| Formula | Space group | System | Method | Remark | Result | experiment |
|---|---|---|---|---|---|---|
| BaSrTi2O6 | I4mm | - | HSE06 | - | calculated minimum direct band gap 3.38 eV; calculated Eg (with SOC) 3.38 eV; density 5.59 g/cm^3; formation energy with respect to competing phases 9 meV atom⁻¹ | Ba0.5Sr0.5TiO3 (alloy, Pm-3m): optical gap = 3.2 eV (film, spin-coated at 8000 rpm on Si(100), annealed 850 C, reflectance Tauc plot); BaSrTi2O6 (alloy, Pm-3m): smallest direct gap = 3.96 eV (film, optical transmittance) |
| trigonal LiSb4Te7 | #164 | - | r²SCAN | - | charge-current spin polarization Pj (majority spin positive) 0.00 %; lowest intraband plasma frequency over all polarization directions 1.38 eV; ωp (maximum over directions) 2.01 eV; resistivity–mean free path product 56.5 10⁻¹⁶ Ω m²; resistivity × electron MFP, best axis 48.0 10⁻¹⁶ Ω m²; resistivity–mean free path product along the least favorable axis 87.4 10⁻¹⁶ Ω m² | - |
| trigonal Nd2CF2(0001) surface | #164 | - | r²SCAN+rVV10 | 4f levels left out | ionization potential 4.00 eV | - |
| orthorhombic Cd3SeS2 | #36 | - | r²SCAN+rVV10 | - | incompressibility 60 GPa | - |
| pyrochlore Sn2Ho2O7 | - | element: Ho | r²SCAN, harmonic | - | 1D u_rms(Ho) at 298 K (r2SCAN) 0.073 Å | - |
| orthorhombic In5Zn3Ba2 | #72 | - | r²SCAN | - | r2SCAN London penetration depth λL in the clean limit, including any SOC correction 53 nm; r2SCAN superconducting coherence length in the clean limit, including any spin-orbit correction 1136 nm; electron–phonon coupling constant times mean square phonon energy (r2SCAN, including any spin–orbit correction) 61 meV²; Allen–Dynes logarithmic average frequency 9.1 meV | - |
| ilmenite-type VCuO3 | #148 | - | phonons at Γ and the response to a field (r²SCAN+U) | - | total (electronic + ionic) dielectric constant passed to AMSET 30.0; effective POP energy 53 meV | - |
| monoclinic Ca2Si5N8 | #9 | - | r²SCAN | - | r2SCAN-BTE phonon thermal conductivity at room temperature, maximised over all directions 7.54 W/m·K | - |